Calculated properties

B20 cobalt monosilicide (No. 198) | PBEsol (remark: without LO-TO splitting) | top zone-centre optical mode 440 cm⁻¹ [expt.: highest zone-centre phonon 420 cm⁻¹ (single crystal, infrared reflectivity)]
C2Si (No. 156) | CHGNet 0.3.0 (machine-learned potential) (remark: without LO-TO splitting) | top zone-centre optical mode 1000 cm⁻¹
stishovite (silica), +4.5% uniaxial strain along [110] | PBEsol (remark: without LO-TO splitting) | top zone-centre optical mode 894 cm⁻¹ [expt.: unstrained SiO2 (rutile (stishovite), P42/mnm): highest zone-centre phonon 967 cm⁻¹ (Raman scattering)]
zirconium silicon sulfide (No. 129) | PET-MAD-S 1.6 (machine-learned potential) (remark: without LO-TO splitting) | top zone-centre optical mode 325 cm⁻¹ [expt.: highest zone-centre phonon 347 cm⁻¹ (tetragonal PbFCl-type, single crystal, 300 K, Raman spectroscopy)]